formula & symmetry & theory & result & experiment \\
\hline
β-tin monosulfide & Cmcm, orthorhombic & r2SCAN+rVV10 shifted to the HSE06 gap & static refractive index n(0) 3.99; high-frequency dielectric constant ε$_{∞}$ 15.9; refractive index at a wavelength of 589 nm 5.16; long-wavelength birefringence 0.861; birefringence value (Δn) at λ = 589 nm 1.239; direct-transition absorption onset at α = 1 × 10⁴ cm⁻¹ 1.17 eV & SnS (Pnma): electronic permittivity 14 (single crystal, along c, 300 K, oscillator fit to polarised far-infrared reflectivity); SnS (orthorhombic): refractive index 3.6 (single crystal, infrared, extrapolated to zero wavelength, excluding lattice and free-carrier parts, infrared reflection) \\
SnAg$_{2}$SrBr$_{6}$ & R$\bar{3}$, rhombohedral & r2SCAN+rVV10 shifted to the HSE06 gap & static refractive index n(0) 2.08; high-frequency dielectric constant ε$_{∞}$ 4.35; refractive index at a wavelength of 589 nm 2.18; long-wavelength birefringence 0.037; birefringence value (Δn) at λ = 589 nm 0.043; Abbe value 14 & - \\
Pb$_{2}$K$_{2}$Te$_{2}$Se & C2/m, monoclinic & r2SCAN+rVV10 shifted to the HSE06 gap & static refractive index n(0) 2.80; high-frequency dielectric constant ε$_{∞}$ 7.82; refractive index at a wavelength of 589 nm 3.15; long-wavelength birefringence 0.596; birefringence value (Δn) at λ = 589 nm 0.851; direct-transition absorption onset at α = 1 × 10⁴ cm⁻¹ 1.41 eV & - \\
GaSbS$_{3}$ & P2$_{1}$/c, monoclinic & r2SCAN+rVV10 shifted to the HSE06 gap & static refractive index n(0) 2.70; high-frequency dielectric constant ε$_{∞}$ 7.31; refractive index at a wavelength of 589 nm 2.95; long-wavelength birefringence 0.178; birefringence value (Δn) at λ = 589 nm 0.243; direct-transition absorption onset at α = 1 × 10⁴ cm⁻¹ 2.88 eV & - \\
CsTmSnCl6 & P312 & r2SCAN+rVV10 shifted to the HSE06 gap & static refractive index n(0) 1.75; high-frequency dielectric constant ε$_{∞}$ 3.06; refractive index at a wavelength of 589 nm 1.79; long-wavelength birefringence 0.044; birefringence value (Δn) at λ = 589 nm 0.052; Abbe value 23 & - \\
C$_{9}$H$_{22}$ClNO$_{6}$ & P$\bar{1}$, triclinic & r2SCAN+rVV10 shifted to the HSE06 gap & static refractive index n(0) 1.60; high-frequency dielectric constant ε$_{∞}$ 2.54; refractive index at a wavelength of 589 nm 1.61; long-wavelength birefringence 0.028; birefringence value (Δn) at λ = 589 nm 0.028; Abbe value 74 & - \\
TlFeS$_{2}$O$_{8}$ & R$\bar{3}$, rhombohedral & r2SCAN+U shifted to the HSE06 gap & static refractive index n(0) 1.81; high-frequency dielectric constant ε$_{∞}$ 3.29; refractive index at a wavelength of 589 nm 1.87; long-wavelength birefringence 0.002; birefringence value (Δn) at λ = 589 nm 0.004; Abbe value 16 & - \\
C2H10MgN8O4 & P21/c & r2SCAN+rVV10 shifted to the HSE06 gap & static refractive index n(0) 1.62; high-frequency dielectric constant ε$_{∞}$ 2.64; refractive index at a wavelength of 589 nm 1.64; long-wavelength birefringence 0.252; birefringence value (Δn) at λ = 589 nm 0.266; Abbe value 50 & - \\
U$_{2}$LiKS$_{4}$ & Cmcm, orthorhombic & r2SCAN shifted to the HSE06 gap & static refractive index n(0) 3.05; high-frequency dielectric constant ε$_{∞}$ 9.28; refractive index at a wavelength of 589 nm 1.80; long-wavelength birefringence 0.592; birefringence value (Δn) at λ = 589 nm 0.799; direct-transition absorption onset at α = 1 × 10⁴ cm⁻¹ 0.68 eV & - \\
CuLi$_{6}$B$_{4}$O$_{10}$ & P1, triclinic & r2SCAN shifted to the HSE06 gap & static refractive index n(0) 1.60; high-frequency dielectric constant ε$_{∞}$ 2.57; refractive index at a wavelength of 589 nm 1.62; long-wavelength birefringence 0.145; birefringence value (Δn) at λ = 589 nm 0.157; Abbe value 53 & - \\
Zn3MnTe4 & P-43m & r2SCAN+rVV10 shifted to the HSE06 gap & static refractive index n(0) 2.68; high-frequency dielectric constant ε$_{∞}$ 7.17; refractive index at a wavelength of 589 nm 2.95; direct-transition absorption onset at α = 1 × 10⁴ cm⁻¹ 2.44 eV; calculated optical absorption onset relative to E$_{g}$ 0.09 eV; direct-transition absorption onset at α = 10 × 10⁴ cm⁻¹ 3.08 eV & - \\
GeSi & P$\bar{3}$m1, trigonal & r2SCAN shifted to the HSE06 gap & static refractive index n(0) 3.52; high-frequency dielectric constant ε$_{∞}$ 12.4; refractive index at a wavelength of 589 nm 4.03; long-wavelength birefringence 0.103; birefringence value (Δn) at λ = 589 nm 0.296; direct-transition absorption onset at α = 1 × 10⁴ cm⁻¹ 1.24 eV & - \\